Computed values

[PBE+D3] C14 Laves phase NbFe2 [P63/mmc]: lattice parameter a = 4.721 Å, c lattice constant = 7.780 Å [lab value: a = 4.845, c = 7.893 Å (C14)]
[BLYP] CaCu5-type LaNi5: volume = 15.2 Å^3/atom [lab value: volume = 14.46 Å³/atom (diffraction)]
[DFT-HSE06] NiWO4 [P2/c], on the r2SCAN+D4 structure (remark: on the structure from r²SCAN+D4, of the electrons alone, at long wavelengths): n = 2.24, refractive index anisotropy (Δn) = 0.125
[DFT-PBEsol] zinc-blende AlSb: lattice parameter a = 6.158 Å [lab value: a = 6.136 Å (sphalerite, 298 K)]
[vdW-DF3-opt2] CeRhAs [Pnma]: C33 = 213 GPa, C44 = 33.5 GPa, C66 = 41.6 GPa
[revPBE] Eu2ZnGe2OS6 [P-42_1m] (remark: in its own antiferromagnetic order): net magnetization = 0.00 Bohr magnetons per atom
[DFT-r2SCAN] cryolite (Na3AlF6): lattice parameter a = 5.371 Å, b-axis length = 5.604 Å, c lattice constant = 9.383 Å [lab value: a = 5.414 Å (monoclinic alpha phase, 295 K, P21/n setting, diffraction, on the paper's own axes)]
[vdW-DF3-opt2] BiVO2(SeO3)2 [P2_1/c]: calculated min. direct gap = 2.36 eV